Calculated properties

formula & space group & system & method & remark & result & observed \\
\hline
amorphous In-Ga-Zn oxide (In:Ga:Zn = 5:1:6) & - & O atom (bonded to 3 Zn; 2.81 Å from the defect) at an O vacancy holding one H (charge -1; as H on metal; the missing O was bonded to 2 In and 2 Zn; nearest metals Zn at 2.0 Å, Zn at 2.1 Å, In at 2.1 Å, In at 2.3 Å and In at 3.7 Å) & HSE06 on r2SCAN geometries & such values missed their lab check; a learned potential made the glass; metals trap two of the electrons, and in HSE06 such forms are almost never as stable as charge +1; includes a lasting rearrangement of the glass; the sign means little, as η is near 1 & oxygen-17 quadrupolar coupling C_Q 3.06 MHz & - \\
Si(100)-(2×1), with one H on each dimer atom & - & band of the antisymmetric C-H stretch of CH3 bonded to N (the higher in wavenumber of 2 such; one mode per cell) at the reacting site after the step Si-H* + Hf(NEtMe)4 → Si-Hf(NEtMe)3* + HNEtMe, 1.2 nm² cell & rev-vdW-DF2 & not checked against measurements; the product may have lower forms & surface-normal component of the infrared intensity per cell 0.3 km/mol & - \\
CH$_{3}$CHC surface species on tetragonal MoSi$_{2}$(110) with Mo and Si in the outermost layer & - & - & r2SCAN+rVV10//rev-vdW-DF2 & the same calculation in rev-vdW-DF2 missed its lab check & ΔE$_{f}$ [CH$_{4}$(g)/H$_{2}$(g) reference] 2.31 eV & - \\
high-temperature V$_{3}$O$_{5}$ & C2/c & - & rev-vdW-DF2 & open d shells are described poorly without a U & V/N 10.1 Å^3/atom & volume 10.17 Å³/atom (diffraction) \\
clean α-Al$_{2}$O$_{3}$(0001) surface & - & surface Al atom (bonded to 3 O, and to C of the adsorbate; 0.5 Å above the adsorbate-free surface's top heavy atom; one of 2 alike) beside intact adsorbed MgCp2, coverage 0.73 per nm² & HSE06 ΔSCF on r2SCAN+rVV10 geometries & its lab check passed, but had no case like this; partly dissociated, with a bond stretched by over 18%; its calibration, in a metal, may not carry over & Al 2p3/2 BE (vs. E$_{vac}$ of the adsorbate-free surface, one-point calibration to experiment) 78.00 eV & - \\
amorphous HfO2 with 6.7 OH per nm² & - & reaction O-[C5H13O2Si]* + Hf(OtBu)4 → O-Hf(OtBu)3* + [C5H13O2Si]OtBu* (Hf(OtBu)4 = tetrakis(tert-butoxo)hafnium) at a full inhibitor layer of trimethoxy(propyl)silane (bound by Si(nPr)(OMe)3 + H* → SiC5H13O2* + CH4O; 2.5 per nm²), 1.19 nm² cell & HSE06-D3(BJ)//r2SCAN+rVV10 & not checked against measurements; a higher saddle may lie on the way; an unconfirmed saddle; crowded by its periodic images; one patch of a glass that a learned potential made & E$_{a}$ from the adsorbed state 3.40 eV & - \\
amorphous SiO2 with 4.1 OH per nm² & - & reaction O-H* + Hf(NMe2)4 → O-Hf(NMe2)3* + HNMe2 (Hf(NMe2)4 = tetrakis(dimethylamido)hafnium) at a full inhibitor layer of 1,3-dimethylimidazol-2-ylidene (bound by IMe + H* → C5H9N2*; 0.7 per nm²), 1.45 nm² cell & rev-vdW-DF2//r2SCAN+rVV10 & not checked against measurements; from a constrained structure, not a true saddle; one patch of a glass that a learned potential made; the slab has a lower form & saddle-point energy relative to the isolated reactants -0.56 eV; E$_{a}$ from the adsorbed state 0.58 eV & - \\
CNH$_{2}$(a) → CNH(a) + H(a) on the Si-terminated (111) face of CoSi$_{2}$ & - & - & harmonic transition-state theory on rev-vdW-DF2 & this method missed its lab check on barriers & log10 k$_{fwd}$ (s⁻¹) at 200 °C 2.5; log10 k$_{fwd}$ (s⁻¹) at 300 °C 4.4; log10 k$_{fwd}$ (s⁻¹) at 400 °C 5.6; log10 of the reverse rate coefficient in s⁻¹ per surface site at 300 °C, for unit coverages of the reacting species 2.8 & - \\
first intermediate in the aqueous cleavage of the Si-N bond of SiH2(NH2)-NHSiH3 (a cluster model of hydrogen-rich nitride or polysilazane) by F⁻ & - & 3 further explicit waters, etchant at 1 mol/L, associative path; at this point: adduct & ωB97M-V/SMD//B3LYP-D4 & - & Wiberg bond index of the Si–N bond to the leaving group 0.71; IAO net charge q(Si) of the central atom 1.30 e; IAO charge on the leaving N -1.17 e; Wiberg bond order of the new Si–F bond 0.37 & - \\
hydroxylated anatase TiO2(001), with 4.7 terminal OH per nm² & - & O atom (in C9H21O6Ti; bonded to H and O; donating an H bond to O) of the adsorbed product of the step O-Ti(OiPr)3* + O3 → O-Ti(OiPr)2(OCMe2-OOOH)* (earlier: Ti(OiPr)4 binds at O-H and loses OiPr as iPrOH), coverage 0.78 per nm² & PBEsol ΔSCF on r2SCAN+rVV10 geometries & its lab check passed, but had no case like this; the real surface's full reconstruction is left out; the product may have lower forms; less sure, as electrons probably drifted into a level that the hole pulls down & O 1s BE (vs. E$_{vac}$ of the adsorbate-free surface, one-point calibration to experiment) 539.12 eV; O 1s binding energy shift relative to the substrate peak 3.44 eV & - \\
the gas-phase dissociative electron attachment e⁻ + Hf(CH2Ph)Cl3 → Hf(CH2Ph)Cl2 + Cl⁻ & - & - & r2SCAN-D4//ωB97X-D3(BJ) & not checked against measurements & 0 K thermochemical threshold energy 1.46 eV & - \\
3C-SiC & F-43m & Sc on C's site, charge +3, Sc relaxed off the site, like an interstitial beside a vacancy & DFT-HSE06 & from a small supercell, whose images affect the defect strongly & distance r(Sc–Si) to the 2 nearest Si atoms adjacent to Sc or to its site before relaxation 2.27 angstrom; distance r(Sc–C) to the 4 nearest C atoms adjacent to Sc or to its site before relaxation 2.46 angstrom; d(Sc–Si) for the 3rd–4th closest Si atoms among the neighbours of Sc and of its original site 2.76 angstrom & - \\